DFT results

crystal & symmetry & system & method & remark & result & observed \\
\hline
HgZnTe$_{2}$ & P$\bar{4}$m2, no. 115 & in the unit cell of CdZnTe$_{2}$ & PBE & - & mean distance to the nearest neighbour 2.733 Å; mean distance from the Hg site to its 4 nearest neighbours 2.854 Å & - \\
GaSbN$_{2}$ & P3m1, no. 156 & under an applied pressure of 0.5 GPa & LDA & doubtful: the gap is so narrow that the bands may be crossed or inverted & calculated smallest direct gap 0.651 eV & - \\
TiTaO4 & P-4m2 & - & MACE-MPA-0 (machine-learned potential) & - & formation energy -2.89 eV per atom & - \\
WCo$_{2}$ & I4/mmm, no. 139 & - & PBEsol & doubtful & density 13.98 g/cm³ & - \\
HgMnTe$_{2}$ & Cm, no. 8 & - & PET-OMat-S+D3(BJ) (machine-learned potential) & - & shear modulus (Hill average) 10.65 GPa; Young's modulus (Hill average) 29.35 GPa; highest zone-centre vibration of the computed cell 188.9 cm⁻¹; Poisson's ratio (Hill average) 0.378; longitudinal speed of sound in a polycrystal 2.885 km/s; transverse speed of sound in a polycrystal 1.276 km/s & - \\
Co3Cu3Sb2 & P4mm & - & PBEsol & - & net magnetic moment 0.31 μB per atom & - \\
SnReSe4 & P-3m1 & at 1 GPa & rev-vdW-DF2 & - & density of states within about 0.2 eV of the Fermi level 0.461 states/eV per atom; spin polarisation near the Fermi level 51.70 %; largest spin moment on one atom 0.866 μB & - \\
RuNbO$_{4}$ & Cmmm, no. 65 & under an applied pressure of 5 GPa & PBE & - & net magnetic moment 0.10 μB per atom & - \\
PdPtAsI & - & freestanding sheet, biaxially strained in plane by +1% & SCAN & - & density of states within about 0.2 eV of the Fermi level 0.323 states/eV per atom & - \\
MnFe2Ge & Fm-3m & - & PBEsol & not the ground state & density of states within about 0.2 eV of the Fermi level 1.041 states/eV per atom; mean Fermi velocity 1.348 10⁵ m/s; spin polarisation near the Fermi level 93.96 %; largest spin moment on one atom 2.576 μB & - \\
SnSiGe$_{2}$ & Cm, no. 8 & +1% uniaxial strain parallel to [100] & LDA & - & longest distance from Sn to its first shell of neighbours 2.632 Å; mean transverse strain -0.198 % & - \\
zinc-blende FeN & F-43m & +1% biaxial strain in the (001) plane & PET-OMat-S (machine-learned potential) & - & energy relative to the unstrained cell 0.780 meV/atom; mean in-plane stress, positive in tension 1.619 GPa & - \\
MnO₆PdTi₂ & R3, No. 146 & with the lattice vectors of MnNiTi₂O₆ & PBE & - & net magnetic moment 0.47 μB per atom & - \\
ScN & P63mc & on the lattice of InN & HSE06 & - & calculated smallest direct gap 4.211 eV & unstrained ScN (rock-salt, Fm-3m): smallest direct gap = 2.1 eV \\
Ge$_{3}$C$_{2}$ & Cm, no. 8 & (001)-plane biaxial strain: -0.75% & PBE & - & volume 14.0 Å³ per atom & - \\
Te & Pm$\bar{3}$m, no. 221 & - & rSCAN & - & volume 32.4 Å³ per atom & Te (P3121): volume = 33.99 Å³/atom (diffraction) \\
TiOsP & P$\bar{6}$2m, no. 189 & -3% equibiaxial strain in (10$\bar{1}$0), other strain components zero & PET-OMat-S (machine-learned potential) & - & energy relative to the unstrained cell 45.25 meV/atom; mean in-plane stress, positive in tension -18.56 GPa & - \\
SnO2 & P3121 & - & HSE06 & - & calculated smallest direct gap 3.358 eV & SnO2 (P42/mnm): band gap = 3.6 eV (bulk) \\
Ruddlesden-Popper Ba$_{2}$PbO$_{4}$ & I4/mmm, no. 139 & - & HSE06@PBE & - & calculated smallest direct gap 3.112 eV & - \\
HgZnSSe & R3m & +3% biaxial strain in the (0001) plane & PBE & - & strain normal to the (0001) plane -2.079 % & - \\
Zr$_{3}$Se$_{5}$S & - & freestanding sheet, in the unit cell of Sn$_{3}$Se$_{5}$S & PBE & - & electron affinity 5.07 eV & - \\
Ga3AlO6 & Cm & - & PBEsol & - & calculated band gap 2.64 eV & Al0.5Ga1.5O3 (alloy, monoclinic beta, C2/m): band gap = 5.15 eV (film, XPS energy loss onset) \\
Au$_{3}$Zn$_{2}$ & R$\bar{3}$m, no. 166 & - & PBEsol & doubtful & density of states within about 0.2 eV of the Fermi level 0.291 states/eV per atom & - \\
Be$_{6}$GdAu$_{3}$Al & R$\bar{3}$c, no. 167 & - & PBE+U & - & volume 14.6 Å³ per atom & - \\
beta-Ag2Te & P21/c & +4.5% shear strain between [010] and [100] & PBEsol & doubtful & density of states within about 0.4 eV of the Fermi level 0.090 states/eV per atom & - \\
Ti$_{4}$Fe$_{2}$O & C2/m, no. 12 & (001)-plane biaxial strain: +1.5% & PBE & doubtful & density of states within about 0.2 eV of the Fermi level 0.960 states/eV per atom; energy relative to the unstrained cell 4.194 meV/atom; mean in-plane stress, positive in tension 3.277 GPa & - \\
Ge$_{2}$Si & C2/m, no. 12 & under an applied pressure of 4 GPa & GW (G0W0 from PBEsol) & - & calculated smallest direct gap 1.464 eV & - \\
Ru$_{4}$GeSi$_{3}$ & R3, no. 146 & (0001)-plane biaxial strain: +3% & PBEsol & - & volume 13.8 Å³ per atom & - \\
Be2SeS & P-4m2 & - & SCAN & - & calculated band gap 2.97 eV & - \\
Hg$_{8}$S$_{2}$Se$_{3}$Te$_{3}$ & Pm, no. 6 & - & PBEsol & - & formation energy -0.23 eV per atom & - \\
TiNiSi & P-62m & on the lattice of TiNiGa & r²SCAN & - & density of states within about 0.2 eV of the Fermi level 0.877 states/eV per atom & - \\
α-Ga$_{2}$O$_{3}$ & R$\bar{3}$c, no. 167 & - & PET-MAD-S 1.6 (machine-learned potential) & - & shear modulus (Hill average) 99.50 GPa; Young's modulus (Hill average) 259.7 GPa; elastic constant C11 395.9 GPa; elastic constant C12 176.9 GPa; elastic constant C13 125.1 GPa; elastic constant C33 361.6 GPa & Ga2O3 (R-3c): Young's modulus = 283.4 GPa (film, (0001) face, nanoindentation); Ga2O3 (β, C2/m): shear modulus = 88 GPa (single crystal) \\